First-principles data

## claudetite (As2O3) [P21/c], sheet, 1 layer
HSE06@PBE results
calculated E$_{gap}$: 5.4 eV
expt.: bulk As2O3 (monoclinic, P21/c): band gap 4.0 eV

## Pd$_{2}$CaAs$_{2}$, slab cut parallel to the (100) plane, thickness t ≈ 9 Å (ordered-cell indices)
DFT-PBEsol results
calculated E$_{gap}$: 0.0 eV

## marcasite-type RuSb$_{2}$ (100) surface, 15.0 Å thick layer
hybrid DFT (HSE06) results
remark: doubtful: the step to a band edge, which was taken from another method's bands, may not hold here
calculated E$_{gap}$: 0.0 eV
expt.: bulk RuSb2 (marcasite, Pnnm): band gap 0.29 eV (single crystal, electrical resistivity)

## GeSb$_{2}$Se$_{2}$Te$_{2}$ [R3m]
DFT-PBEsol results
remark: doubtful: the gap is so narrow that the bands may be crossed or inverted
calculated E$_{gap}$: 0.1 eV

## ordered Ga$_{0.5}$Al$_{0.5}$N (110) surface [P4/mmm], 14.5 Å thick layer
PBE0@PBE results
calculated E$_{gap}$: 2.7 eV

## hcp Hf [P63/mmc], (10-10) surface, 11.0 Å film
DFT-PBE results
calculated E$_{gap}$: 0.0 eV
expt.: bulk Hf (hcp, P63/mmc): band gap 0 eV (a metal, no gap)

## anatase-type ZrO$_{2}$ (110) surface, 5.7 Å thick layer
DFT-PBEsol results
calculated E$_{gap}$: 3.9 eV
expt.: bulk ZrO2 (phase not stated): band gap 5.8 eV

## Al3P2As [Imm2]
DFT-PBEsol results
calculated E$_{gap}$: 1.3 eV